At the r²SCANh level, GaGeNa3O5 (space group No. 19) shows a calculated energy band gap of 4.2 eV.

At the HSE06 level, Pd3CrS4 (space group P42/m) shows a calculated energy band gap of 1.4 eV.

At the HSE06 level, AlBS3 (space group No. 12) shows a calculated energy band gap of 2.0 eV.

At the HSE06 level, Rb2CaCdBr6 (rubidium calcium cadmium bromide) (space group No. 225) shows a calculated energy band gap of 4.3 eV.

At the HSE06 level, Na2TlFe3O6 (space group P1) shows a calculated energy band gap of 3.9 eV.

According to DD-RSH-CAM with spin-orbit coupling, Ca3Cl3Sb (space group No. 221) has a calculated energy band gap of 3.4 eV.

According to r²SCAN+rVV10, CsAgCl2 (cesium silver chloride) (space group No. 15) has a calculated energy band gap of 3.0 eV. As measured, CsAgCl2 (Cmcm) has an optical gap of 4.38 eV (powder, indirect, microcrystals grown with NaCl additive (Na/Ag = 0.5), Tauc plot).

According to r²SCAN+rVV10, NaTbS2 (sodium terbium sulfide) (space group No. 166) (remark: 4f levels left out) has a calculated energy band gap of 2.6 eV.

According to r²SCAN, Mn2O6Sb (space group No. 136) has a calculated energy band gap of 0.0 eV.

At the HSE06+D3 level, SrGeOSe2 (space group P212121) shows a calculated energy band gap of 3.5 eV. As measured, it has a band gap of 3.16 eV (UV-vis diffuse reflectance).

At the HSE06 level, Cl4N2ZnZr2 (space group No. 25) shows a calculated energy band gap of 3.1 eV.

According to HSE06, B2O3 (space group No. 8) has a calculated energy band gap of 7.6 eV. Experiment gives B2O3 (amorphous) an optical gap of 7.2 eV.

According to r²SCAN, Th4N4Se3 (space group Amm2) has a calculated energy band gap of 1.5 eV.

At the HSE06 level, RbPdH (space group Cmcm) shows a calculated energy band gap of 1.8 eV.

At the r²SCAN level, Li4BaTe3 (lithium barium telluride) (space group No. 123) shows a calculated energy band gap of 1.8 eV.

At the HSE06 level, CsBiHg2Cl6 (cesium bismuth mercury chloride) (space group No. 7) shows a calculated energy band gap of 3.4 eV.